Simulation summary

ordered Mo<sub>0.5</sub>W<sub>0.5</sub>Si<sub>2</sub> (Cmmm, no. 65)
functional: optB86b-vdW
volume: 14 Å³ per atom

cadmium nitride (Cd<sub>3</sub>N<sub>2</sub>) (P6<sub>3</sub>/mmc, no. 194)
functional: r²SCAN
volume: 16 Å³ per atom

BAl<sub>2</sub>PAs<sub>2</sub> (Immm, no. 71)
functional: PET-OMat-S (machine-learned potential)
volume: 16 Å³ per atom

magnesium mercury oxide (Mg<sub>4</sub>Hg<sub>3</sub>O<sub>7</sub>) (I4/mmm, no. 139)
functional: PET-OMAD-S (machine-learned potential)
volume: 12 Å³ per atom

intermetallic TaPt<sub>5</sub> (C2/m, no. 12)
functional: vdW-DF3-opt2
volume: 16 Å³ per atom

strontium gold zinc silicide (Sr<sub>2</sub>Au<sub>2</sub>ZnSi<sub>5</sub>) (Amm2, no. 38), +1% strain applied along the [100] axis
functional: LDA
volume: 19 Å³ per atom

ZrTiSb<sub>2</sub>O (C2/m, no. 12)
functional: LDA
volume: 20 Å³ per atom

CaSiP<sub>2</sub> (I-42d, no. 122)
functional: GGA-PBEsol
volume: 21 Å³ per atom

intermetallic TaMo<sub>2</sub> (P4/mmm, no. 123)
functional: rMS-RPBEl
volume: 16 Å³ per atom

ordered Sn<sub>2.5</sub>Ge<sub>0.5</sub>C<sub>2</sub> (Cm, no. 8)
functional: LDA
volume: 17 Å³ per atom

intermetallic CoZn<sub>2</sub> (P-3m1, no. 164)
functional: HSE
volume: 14 Å³ per atom

intermetallic TaIrNiZn (I-4m2, no. 119)
functional: LDA
volume: 13 Å³ per atom

InGa3TeSe3 (Cm)
functional: LDA
volume: 26 Å³ per atom

calcium tin antimonide (CaSn<sub>2</sub>Sb) (P4/mmm, no. 123)
functional: GGA-PBEsol
volume: 26 Å³ per atom

gold germanide (Au<sub>7</sub>Ge) (Fm-3m, no. 225)
functional: LDA
volume: 17 Å³ per atom

Ag3In (Pmm2)
functional: MS-B86bl
volume: 18 Å³ per atom
experiment: Ag3In (Pm-3m): volume 17.79 Å³/atom (diffraction)

LuSbSe (I4/mmm, no. 139)
functional: r²SCAN
volume: 25 Å³ per atom

lanthanum zinc silicide (LaZn<sub>4</sub>Si<sub>3</sub>) (P4/mmm, no. 123)
functional: PET-OMat-S (machine-learned potential)
volume: 18 Å³ per atom

GeTe<sub>2</sub> (P4<sub>1</sub>2<sub>1</sub>2, no. 92)
functional: r²SCAN50+SOC
volume: 35 Å³ per atom

intermetallic TiWIr<sub>6</sub> (P4/mmm, no. 123)
functional: GGA-PBEsol
volume: 14 Å³ per atom

scheelite SrWO<sub>4</sub>
functional: CHGNet 0.3.0 (machine-learned potential)
volume: 15 Å³ per atom

SrAlSiP<sub>3</sub> (P2<sub>1</sub>, no. 4)
functional: vdW-DF2
volume: 25 Å³ per atom

yttrium chromium fluoride (YCrF<sub>6</sub>) (R-3, no. 148), -4.5% biaxial strain parallel to (0001)
functional: r²SCAN+rVV10
volume: 15 Å³ per atom

MgZrPdGa (F-43m)
functional: r²SCAN
volume: 18 Å³ per atom